Calculated properties

We ran CHGNet 0.3.0 (machine-learned potential) on Br3Np (P6_3/m, #176) (ε_biax = +2.4% in the (0001) plane, all other strains zero) (remark: doubtful: it relaxed to a cell whose proportions differ from the given one's by over 8%) and found that its strain energy per atom is 1.960 meV atom⁻¹ and its average in-plane normal stress (+ tensile, − compressive) is 0.344 GPa.

We ran DFT (r2SCAN) on MgPd2Zr (Cmmm, #65) and found that its maximum first-shell bond length around zirconium is 3.370 Å.

In the lab, C8H4N2 (P21/c) at ambient pressure shows a volume of 11.77 Å³/atom (293 K, diffraction). When C8H4N2 (P2_1/c, #14) (at 1 GPa) is calculated with rVV10, the cell volume per atom is 10 Å³ per atom.

When Ni3PdPt2 (P3m1, #156) is calculated with HSE12, the net spin moment is 0.7 μ_B/atom.

We ran rVV10 on C4H4O2 (P-1) (remark: without LO-TO splitting) and found that its maximum zone-center phonon frequency (no LO-TO splitting) is 3023 cm-1.

We ran OFR2 on B2Ir2Pb (I4/mmm, #139) and found that its cell volume per atom is 14 Å³ per atom.

We ran DFT (r2SCAN) on Hf2Si3C5 (I-4m2) and found that its formation energy per atom is -0.2 eV/atom.

We ran hybrid DFT (HSE06) on CoCuSn6 (R-3, #148) and found that its cell volume per atom is 23 Å³ per atom.

We ran DFT (r2SCAN) on GeNb7 (I4/mmm, #139) (uniaxial strain ∥ [110]: +1.5%) and found that its lattice constant a is 4.672 Å, its unit-cell edge length c is 12.99 Å, its mass density is 8.471 g/cm³, its average nearest-neighbour interatomic distance is 2.840 Å, its distance from germanium to the closest atom in its first coordination shell is 2.855 Å and its maximum first-shell bond length around germanium is 2.855 Å.

When C4Zr3 (Immm, #71) is calculated with DFT (r2SCAN), the density of states N(E) averaged over approximately E_F ± 0.2 eV is 0.407 states/eV per atom.

When Ba2Ir3Pt (C2/m, #12) is calculated with DFT (r2SCAN) (remark: doubtful), the formation energy per atom is -0.3 eV/atom.

When Bi2O9Si3 (P6_3/m, #176) (at 8 GPa) is calculated with DFT-PBEsol, the m_e* is 1.11 m₀.

When NRuTa (P4/nmm, #129) is calculated with hybrid DFT (HSE06) (remark: doubtful: it includes the strain energy of another functional's geometry), the formation energy per atom is -0.7 eV/atom.

We ran DFT (LDA) on Cd3Mg2Se3Te2 (R3m, #160) (-3% isotropic strain within the (10-10) plane) and found that its calculated bandgap is 0.2 eV.

When Lu2Pd5B4 (Fmmm) is calculated with PET-OMat-S (machine-learned potential), the cell volume per atom is 14 Å³ per atom.

We ran DFT-PBEsol on Cd3Pb2Se4Te (R3m, #160) and found that its formation energy per atom is -0.4 eV/atom.

We ran DFT-PBEsol on As2Bi3La6Sb (C2/m, #12) (-1% isotropic strain within the (010) plane) and found that its density of states N(E) averaged over approximately E_F ± 0.4 eV is 0.234 states/eV per atom, its strain energy per atom is 2.318 meV atom⁻¹ and its average in-plane normal stress (+ tensile, − compressive) is -1.133 GPa.

We ran MACE-MPA-0 (machine-learned potential) on AsMnSrZn (P4/nmm, #129) and found that its bulk modulus K is 57 GPa.

When Al2Ba2O9SnSr (P-3m1, #164) is calculated with rSCAN, the density of states N(E) averaged over approximately E_F ± 0.4 eV is 0.704 states/eV per atom.

When CdPb3Se4 (P4/mmm, #123) is calculated with DFT-PBEsol, the lowest zone-center optical phonon frequency (negative if imaginary) is -36.24 cm-1.

We ran DFT (LDA) on Co2Cu3Ni (P3m1, #156) (remark: doubtful: it includes the strain energy of another functional's geometry) and found that its formation energy per atom is 0.1 eV/atom.

When At2Cl2Cs2Sn (I4/mmm, #139) is calculated with DFT-PBEsol, the bulk modulus K is 15 GPa.

We ran rev-vdW-DF2 on SiSe2 (P-3m1) (-1% uniaxial strain along [11-20]) (remark: doubtful: the gap is so narrow that the bands may be inverted) and found that its m_e* is 0.30 m₀.

When Br6PdTe2 (P-1, #2) is calculated with r2SCANh, the calculated minimum direct band gap is 2.215 eV.

When Ag6ZnGa (P-6m2) (at 6 GPa) is calculated with DFT-PBEsol, the cell volume per atom is 15 Å³ per atom.

We ran DFT (r2SCAN) on Mg2Ni3Si (R-3m, #166) and found that its cell volume per atom is 13 Å³ per atom.

When L12 Rh3Ti (ε_biax = +3.6% in the (110) plane, all other strains zero) is calculated with DFT-PBEsol, the average electron speed at the Fermi level is 3.665 10⁵ m/s, the strain energy per atom is 62.45 meV atom⁻¹ and the average in-plane normal stress (+ tensile, − compressive) is 18.44 GPa.

We ran DFT (r2SCAN) on Co3IrNi4 (P4/mmm, #123) and found that its formation energy per atom is 0.0 eV/atom.

When Au3In2 (Fddd, #70) is calculated with DFT (r2SCAN), the density of states N(E) averaged over approximately E_F ± 0.2 eV is 0.291 states/eV per atom and the total energy with respect to the P-3m1 structure is 65.74 meV atom⁻¹.

We ran DFT (r2SCAN) on CdCu2La2 (Immm, #71) and found that its mass density is 7.265 g/cm³, its average nearest-neighbour interatomic distance is 2.799 Å, its lattice constant a is 4.626 Å, its unit cell dimension b is 6.091 Å, its unit-cell edge length c is 8.392 Å and its Cd-site bond length averaged over the 4 nearest neighbours is 2.933 Å.

When AuBiO6Sr2 (C2/m, #12) is calculated with PBEsol+D3(BJ), the orientationally averaged effective hole mass (harmonic average) is 3.019 m₀.

We ran GLLB-SC on O6P2Pb (P-31m, #162) (at 7.5 GPa) and found that its m_e* is 0.88 m₀.